We ran DFT-LDA on AlCo (P2₁3) and found that its calculated band gap E_g is 0.00 eV. In experiments on AlCo (Pm-3m), the band gap is 0 eV (metallic, no gap).
When TiSi2-type Al₂Ru ((100) in-plane biaxial strain of +1%, no out-of-plane cell relaxation) is calculated with HSEsol, the calculated band gap E_g is 0.53 eV. In experiments on unstrained Al2Ru (Fddd), the band gap is 0.3 eV (polycrystal, 95% dense, Arrhenius fit of resistivity above 500 K).